* Hg4SSeTe2 in R3m: MACE-MPA-0 (machine-learned potential) E_f -0.16 eV atom⁻¹
* Os2SrO6 in P-31m: rev-vdW-DF2 (remark: without LO-TO splitting) maximum zone-center phonon frequency (no LO-TO splitting) 649 cm-1
* InAsS3Se in P1: GGA-PBEsol cell volume per atom 25.8 Å³/atom
* ordered Ba0.75Sr0.25 in Cmmm: MS1 E_f 0.00 eV atom⁻¹
* Cu2Ni in C2/m: r²SCAN density ρ 9.315 g/cm³, mean nearest-neighbour (NN) spacing 2.480 Å, a-axis lattice constant 7.851 Å, unit-cell edge length b 3.554 Å, cell parameter along the c axis 4.986 Å, interaxial angle β in the conventional cell 107.8 deg
* SrPdCl6 in R-3m: GGA-PBEsol (remark: doubtful) electron effective mass m* 0.31 m₀
* SnGeO4 in Cmmm: GGA-PBEsol E_f -1.70 eV atom⁻¹
* Ag2YMg in Fm-3m: GGA-PBEsol E_f -0.33 eV atom⁻¹
* ordered Sn0.5Ge0.25Si0.25 in P-6m2: GGA-PBEsol θ_D from the mean sound velocity 284.4 K
* In2Zn2CoPdTi2 in P-4m2: PET-OMat-S (machine-learned potential) cell volume per atom 16.0 Å³/atom
* AgPt3 in C2/m: r²SCAN+D3(BJ) cell volume per atom 15.4 Å³/atom [lab value: AgPt3 (Pm-3m): volume 14.83 Å³/atom (diffraction)]
* Al2Au2CaSr in P-3m1: LDA (remark: doubtful: it includes the strain energy of another functional's geometry) E_f -0.64 eV atom⁻¹
* SrAs2S4 in P1: GGA-PBEsol total (electronic + ionic) dielectric constant 20.4
* Mn2CrSn in F-43m: HSE wavenumber of the lowest-lying optical phonon at the Brillouin zone centre (negative if imaginary) 134.5 cm-1
* GaRbPH in P3m1: LDA hole effective mass (harmonic mean over directions) 0.464 m₀
* AlYTe2 in Pm: PET-MAD-S 1.6 (machine-learned potential) (remark: without LO-TO splitting) maximum zone-center phonon frequency (no LO-TO splitting) 297 cm-1
* AuBiS2 in R-3m: WC (remark: without LO-TO splitting) maximum zone-center phonon frequency (no LO-TO splitting) 390 cm-1
* In2Ag2SeTe3 in C2: HSE a-axis lattice constant 14.06 Å, unit-cell edge length b 6.466 Å, cell parameter along the c axis 6.420 Å, density ρ 5.766 g/cm³, mean nearest-neighbour (NN) spacing 2.710 Å, interaxial angle β in the conventional cell 116.5 deg
* Mg2Ge2PN3 in C2: PET-OMAD-S (machine-learned potential) E_f -0.47 eV atom⁻¹
* Mo2Ta in Fd-3m: HISS computed electronic band gap 0.00 eV
* InMgP in P3m1: PET-OMat-S (machine-learned potential) G_VRH 15.57 GPa, Hill-averaged Young's modulus 41.06 GPa, elastic tensor component C11 73.75 GPa, elastic tensor component C12 27.46 GPa, elastic tensor component C13 19.37 GPa, elastic tensor component C33 61.67 GPa
* PdGeS2Se in C2/m: optB88-vdW E_f -0.42 eV atom⁻¹
* ordered In0.25Ga0.75P in Pm, under 1.5 GPa pressure: PBE0 cell volume per atom 21.2 Å³/atom
* Ga6AsSb5 in P3m1: GGA-PBEsol elastic tensor component C44 28.28 GPa, ν_H 0.255, Vickers hardness predicted by an empirical model 4.736 GPa, polycrystalline longitudinal sound velocity 4.150 km/s, v_t (polycrystal) 2.381 km/s, θ_D from the mean sound velocity 260.6 K